Simulation summary

| compound | space group | system | method | remark | result | lab value |
|---|---|---|---|---|---|---|
| Ti3Se5Te | P3m1, trigonal | - | r²SCAN+D3(BJ) | without LO-TO splitting | maximum zone-center phonon frequency (no LO-TO splitting) 322 cm-1 | - |
| AlGa2BAs4 | P3m1, trigonal | - | LDA | doubtful: it includes the strain energy of another functional's geometry | ΔHf -0.10 eV/atom | - |
| ordered In0.4Ga0.6As0.6Sb0.4 | R3m, rhombohedral | - | GGA-PBEsol | - | lowest zone-center optical phonon frequency (negative if imaginary) 27.90 cm-1 | - |
| CuAuTiHf | P4mm, tetragonal | - | HSE | - | volume 16.8 Å^3/atom | - |
| CuBaGe | P-6m2, hexagonal | - | PET-OMat-S (machine-learned potential) | - | ΔHf -0.35 eV/atom | - |
| Tl3CuP2Te2 | P-4m2, tetragonal | - | HSE | doubtful: the run may have ended in a false, metastable or unconverged electronic or spin state | computed band-gap energy 0.18 eV | - |
| NbZr2C2N | I4/mmm, tetragonal | - | HSE | - | computed band-gap energy 0.00 eV | - |
| Si | Ia-3 | - | WC | - | volume 18.1 Å^3/atom | volume 18.26 Å³/atom (diffraction) |
| Co2Sr3O6 | I4/mmm, tetragonal | - | r²SCAN | - | net magnetization 0.58 Bohr magnetons per atom | Co2Sr3O6 (R-3c): saturation moment per atom 0.4091 μB (powder, in a saturating field, SQUID magnetometry) |
| Pd2YBaP2 | P-3m1, trigonal | - | revTPSS | - | density of states N(E) averaged over approximately EF ± 0.2 eV 0.236 states/eV per atom | - |
| Al3Pd4La | R-3m, rhombohedral | - | PET-OMat-S (machine-learned potential) | - | isotropic shear modulus μ (Hill approximation) 37.41 GPa; Hill-averaged Young's modulus 99.96 GPa; C11 171.6 GPa; C12 89.60 GPa; C13 67.08 GPa; C33 136.9 GPa | - |
| ordered In0.8Ga0.2Sb | Imm2, orthorhombic | - | LDA | - | computed band-gap energy 0.00 eV | In0.8Ga0.2Sb (alloy, F-43m): band gap 0.23 eV (polycrystal, 300 K, electrical and optical) |
| B2PAs | I-42d, tetragonal | +1.6% isotropic strain within the (100) plane | PBE0-1/3 | - | computed direct gap Eg,dir 3.209 eV | - |
| Cs6OTe2 | P-3m1, trigonal | - | GGA-PBEsol | - | lowest zone-center optical phonon frequency (negative if imaginary) 18.89 cm-1; ⟨ε∞⟩ 4.660; isotropically averaged refractive index n(λ → ∞) 2.159; birefringence (ne − no) 0.010 | - |
| Bi2Te5 | C2/m | - | rVV10 | - | lowest zone-center optical phonon frequency (negative if imaginary) 20.99 cm-1 | - |
| ordered Hf0.5Zr1.5SnN | P3m1, trigonal | - | GGA-PBEsol | - | intrinsic resistivity at 300 K 16.1 μΩ-cm | - |
| NbNa3S2Se2 | Fmm2, orthorhombic | - | GGA-PBEsol | - | ΔHf -1.01 eV/atom | - |
| SnCoMg2 | P63/mmc, hexagonal | -1% axial strain in the [11-20] direction | r²SCAN | - | cell length a 4.396 angstrom; lattice parameter c 8.673 angstrom; theoretical density 5.216 g/cc; mean NN distance 2.679 angstrom; minimum first-shell distance around Co 2.524 angstrom; first-shell Co bond distance (max.) 2.974 angstrom | - |
| Ga2Si | C2/m, monoclinic | using the Ga2Al cell parameters | HISS+SOC | - | computed band-gap energy 0.00 eV | - |
| In2GaNaI6 | R-3, rhombohedral | - | HSE | - | computed direct gap Eg,dir 1.513 eV; harmonic average of the effective mass of holes over crystal directions 1.921 m0 | - |
| Mo2WSTe3Se2 | Cm, monoclinic | - | r²SCAN+rVV10 | - | volume 23.3 Å^3/atom | - |
| ordered Sc0.6Al0.4N | C2/m, monoclinic | - | GGA-PBEsol | - | static k value 43.5 | - |
| Rh6Sc2B | Fm-3m, cubic | - | PET-MAD-S 1.6 (machine-learned potential) | - | polycrystalline longitudinal elastic wave velocity vl 5.721 km/s; polycrystalline transverse sound velocity 2.892 km/s; Debye temperature ΘD from the average sound velocity 399.4 K | - |
| CdAs2 | I4122 | +0.8% uniaxial strain along [001] | GGA-PBEsol | without LO-TO splitting | maximum zone-center phonon frequency (no LO-TO splitting) 251 cm-1 | - |